Benchmark for C6H8CdN10S2 (P21/c)

Volume: calculated: r2SCAN+rVV10 11.39 Å³/atom | lab: 12.19 Å³/atom (293 K, diffraction)